Calculated properties

crystal & symmetry & system & experiment & functional & remark & computed direct band gap [eV] \\
\hline
ordered Sc$_{0.5}$In$_{0.5}$N & P4/mmm, #123 & at 3 GPa & - & GW (G0W0 from LDA) & - & 1.522 \\
Cs2NaAlCl6 & Fm-3m & -3% biaxial strain in the (001) plane, other dimensions held & - & GGA-PBE & - & 4.306 \\
GaIn$_{2}$ScO$_{6}$ & R3, #146 & -2.4% uniaxial strain along [11-20] & - & LDA & - & 2.732 \\
ordered Ga$_{0.6}$Al$_{0.4}$Sb & Imm2, #44 & - & Ga0.6Al0.4Sb (alloy, F-43m): band gap 1.16 eV (300 K, cast ingot, p-type 8.6e17 to 2.8e18 cm-3, optical) & PBE0@PBE & - & 1.666 \\
ordered Hf$_{0.5}$Ti$_{0.5}$S$_{0.5}$Se$_{1.5}$ & P3m1, #156 & on the lattice of HfZrSSe3 & - & r²SCAN & - & 0.312 \\
ordered Mg$_{0.5}$Zn$_{0.5}$O & R$\bar{3}$m, #166 & - & Mg0.5Zn0.5O (alloy, P63mc): band gap 4.5 eV (film) & GGA-PBE & - & 2.756 \\
Ta$_{3}$N$_{5}$ & Cmcm, #63 & +1.6% biaxial strain in the (001) plane & - & GGA-PBE & - & 1.411 \\
CuRbTe & P4/nmm, #129 & +1% biaxial strain in the (001) plane & - & HSE & - & 1.187 \\
InF$_{3}$ & Pm$\bar{3}$m, #221 & on the lattice of ScF3 & unstrained InF3 (R-3c): band gap 8.2 eV & LDA & - & 5.484 \\
ordered Cd$_{0.8}$Hg$_{0.2}$Te & I$\bar{4}$, #82 & +2% biaxial strain in the (001) plane & unstrained Cd0.8Hg0.2Te (alloy, F-43m): band gap 1.05 eV (300 K, optical transmission) & HSE06@PBE & - & 0.989 \\
wurtzite HgTe & P6$_{3}$mc, #186 & - & HgTe (zincblende, F-43m): band gap 0.0 eV (298 K, zero-gap, direct) & PBE0 & doubtful: the k-mesh, or the interpolation on it, may be too coarse & 0.615 \\
ordered Mg$_{0.6}$Zn$_{0.4}$O & I4/mmm, #139 & - & - & GGA-PBEsol & - & 3.148 \\
Al$_{2}$NP & P3m1, #156 & at 15 GPa & - & PBE0 & - & 1.110 \\
AlGa$_{5}$N$_{6}$ & Cm, #8 & +1.5% biaxial strain in the (100) plane & - & HSE06@PBE & - & 3.021 \\
ordered Cd$_{0.2}$Zn$_{0.8}$S & R3m, #160 & - & Cd0.2Zn0.8S (alloy, F-43m): band gap 3.25 eV (film, 190 nm, optical absorption) & GGA-PBEsol & - & 1.364 \\
Cd$_{3}$SeTe$_{2}$ & P3m1, #156 & - & - & TPSS & - & 0.475 \\
NiHfGe & F$\bar{4}$3m, #216 & +2% biaxial strain in the (001) plane, other dimensions held & - & GW (G0W0 from PBE) & - & 1.911 \\
ordered GaSe$_{0.25}$S$_{0.75}$ & Pm, #6 & - & - & HSE06@PBE & - & 2.787 \\
SnSi$_{5}$ & Imm2, #44 & -1% biaxial strain in the (001) plane & - & GW (G0W0 from PBE) & - & 1.066 \\
Ga$_{2}$InSc$_{3}$N$_{6}$ & P3m1, #156 & -1.2% biaxial strain in the (0001) plane & - & r²SCAN & - & 1.918 \\
GaP & P6$_{3}$mc, #186 & on the lattice of GaAs & GaP (P63mc): band gap 2.19 eV (nanostructure, film, 10 K, photoluminescence excitation) & HSE & - & 1.221 \\
ordered Sn$_{0.5}$Ge$_{0.5}$Se & Cm, #8 & - & - & GGA-PBE & - & 0.245 \\
wurtzite HgS & P63mc & - & HgS (α (cinnabar, hexagonal), P3121): band gap 2.0 eV & PBE0 & - & 1.079 \\
SnS$_{2}$ & - & two-dimensional (2D) nanosheet & - & GGA-PBE & - & 1.824 \\